Computed values

We ran r²SCAN on Hg$_2$STe (#115) (+3% biaxial strain in the (001) plane) and found that its cell parameter a is 4.566 Å, its c-axis lattice parameter is 5.939 Å, its crystallographic density D$_x$ is 7.520 g/cc, its average nearest-neighbor distance is 2.681 Å, its d$_{min}$(Hg–first shell) is 2.636 Å and its longest Hg–X distance (X = first-shell neighbor) is 2.819 Å.
When cubic spinel cadmium indium oxide is calculated with r²SCAN, the cell parameter a is 9.201 Å, the crystallographic density D$_x$ is 6.925 g/cc and the average nearest-neighbor distance is 2.188 Å. In experiments on it, a = 9.167 Å (spinel) and the density is 6.92 g/cm³ (spinel, powder).
We ran r²SCAN on NiNb$_2$ (#140) and found that its cell parameter a is 6.204 Å, its c-axis lattice parameter is 4.857 Å, its crystallographic density D$_x$ is 8.689 g/cc, its average nearest-neighbor distance is 2.565 Å, its d$_{min}$(Ni–first shell) is 2.428 Å and its longest Ni–X distance (X = first-shell neighbor) is 2.633 Å.
When tetragonal yttrium oxide fluoride is calculated with HSE, the cell parameter a is 3.831 Å, the c-axis lattice parameter is 5.455 Å, the crystallographic density D$_x$ is 5.141 g/cc and the average nearest-neighbor distance is 2.316 Å. Experimentally, YOF (P4/nmm) has a = 3.91, c = 5.431 Å. Experimentally, YOF (phase not stated) has a density of 5.18 g/cm³.